First-principles data

In2NP (space group P-6m2) was studied in GGA-PBE, where its computed energy band gap equals 0.00 eV. Experimentally, ZnSe (F-43m) has a density of 5.264 g/cm³ (cubic, single crystal, 300 K) and a = 5.66 Å (cF8). ZnSe was studied in GGA-PBEsol, where its ρ_calc equals 5.374 g/cm3, its ⟨dNN⟩ equals 2.438 Å, its cell parameter a equals 5.630 Å and its average of the 4 shortest interatomic distances from the Se site equals 2.438 Å. Sc2ZrSiO7 (space group Cmc21) was studied in rigid-ion Morse (force field), where its lowest optical phonon frequency at Γ (imaginary shown as negative) equals -149.7 1/cm. Within GGA-PBE, HfMo5CN5 (space group P3m1) (-3% biaxial strain in the (11-20) plane) is found to have a computed energy band gap of 0.00 eV. In experiments on BN (F-43m), the shear modulus is 405 GPa (cubic, polycrystal, 298 K, binderless sintered, grain size 2-12 um), the Young's modulus is 850 GPa (cubic, ceramic, 298 K), the C11 is 820 GPa (cubic (c-BN)), the C12 is 190 GPa and the C44 is 480 GPa (cubic). BN (space group F-43m) was studied in GGA-PBEsol, where its Hill shear modulus equals 389.7 GPa, its Young's modulus E in the Hill approximation equals 875.2 GPa, its elastic modulus C11 equals 792.8 GPa, its elastic modulus C12 equals 183.9 GPa and its elastic modulus C44 equals 459.6 GPa. As measured, GaP (F-43m) has a smallest direct gap of 2.8 eV (zincblende, Γ15v to Γ1c). GaP was studied in HSE, where its computed lowest direct bandgap equals 2.565 eV. Within revTPSS, Ga2NSb (space group P3m1) is found to have an average volume per atom of 17.9 Å3/atom. Within PBE+U, Eu3AsBr3 (space group I4132) is found to have an E_f of -2.05 eV per atom. Ga3AlPAs3 (space group Cm) (+2.4% biaxial strain in the (010) plane) was studied in GGA-PBEsol, where its average volume per atom equals 22.9 Å3/atom. Within Tersoff (force field), SiGe (space group Cm) is found to have an average volume per atom of 21.3 Å3/atom. Within PET-OMat-S+D3(BJ) (machine-learned potential), MgZnO2 (space group P4/mmm) (+3% biaxial strain in the (001) plane, other dimensions held) is found to have an energy difference ΔE with respect to the unstrained lattice of 18.23 meV per atom and a mean in-plane stress σ∥ (positive = tensile) of 9.263 GPa. In5P2As3 (space group R3m) was studied in PET-OMat-S (machine-learned potential), where its elastic modulus C44 equals 24.67 GPa. Within r²SCAN, Hf5ZrCN5 (space group P3m1) (at 8 GPa) is found to have a mean density of states in a window of roughly ±0.4 eV centred on EF of 0.265 states/eV per atom. PBr3 (space group P63) was studied in SevenNet-l3i5+D3(BJ) (machine-learned potential), where its elastic modulus C44 equals 4.74 GPa and its Poisson's ratio νH in the Hill approximation equals 0.279. tetragonal BiOCl (+2% uniaxial strain along [001]) was studied in PBE+D3(BJ), where its total (electronic + ionic) dielectric constant equals 39.6. Within GGA-PBEsol, IrPtCo2Cu2 (space group P3m1) (+1.5% uniaxial strain along [0001], other dimensions held) is found to have a net magnetization of 0.63 μB/atom.